First-principles data

BaMgAuGa2 [Imm2], (010) surface, 11.4 Å film by LDA -> electronic density of states near the Fermi level (within about 0.2 eV) 0.601 states/eV per atom
Nb6Cr7(10-11) surface [R-3m, rhombohedral], t_film = 4.2 Å by HSE -> calculated energy band gap 0.0 eV
Hf2ZrS3Se3 [P31m, trigonal], 2D sheet, number of layers: 2 by rVV10 -> electron affinity 5.2 eV
SnGe11 [C222], neutral Sn-on-Ge antisite (site 5 of 5), 24-atom cell by LDA -> electronic density of states near the Fermi level (within about 0.4 eV) 0.054 states/eV per atom
SnGeS2Se2 [Cm, monoclinic], 2D sheet, number of layers: 2 by rev-vdW-DF2 (remark: doubtful: the gap is so narrow that the bands may be inverted) -> electron effective mass 0.31 m_0
Zr6FeCo5 [Cmmm] by HSE -> magnetic moment per atom 0.4 Bohr magnetons per atom
Pd2NiTe6 [P-31m] by SevenNet-0 (machine-learned potential) -> elastic stiffness c11 67.97 GPa, elastic stiffness c12 52.81 GPa, elastic stiffness c13 37.39 GPa, elastic stiffness c33 43.11 GPa, elastic stiffness c44 0.12 GPa
zircon-type ScVO4 [I41/amd], Fe substituting for V, 12.5% Fe by GGA-PBEsol (remark: doubtful) -> calculated widest DOS gap near the Fermi level EF 0.569 eV [observed: undoped ScVO4 (I41/amd): optical gap = 3.49 eV (77 K, lowest band of the luminescence excitation spectrum)]
TiNbGaC [P-6m2] by GGA-PBEsol -> E_form -0.8 eV per atom
Cd2ZnS3 [Pmn21, orthorhombic], neutral Cd vacancy (V_{Cd}) (site 2 of 2), 24-atom cell, chemical potentials of the pure elements by r²SCAN+rVV10 -> ΔEf 4.4 eV
Ti4NiC2 [Cmcm], Al substituting for Ni, 1 in 6 by LDA -> electronic density of states near the Fermi level (within about 0.4 eV) 0.640 states/eV per atom
strontium carbonate(0 1 0) surface [P21/m, monoclinic], t_film = 10.1 Å by LDA -> IP 6.3 eV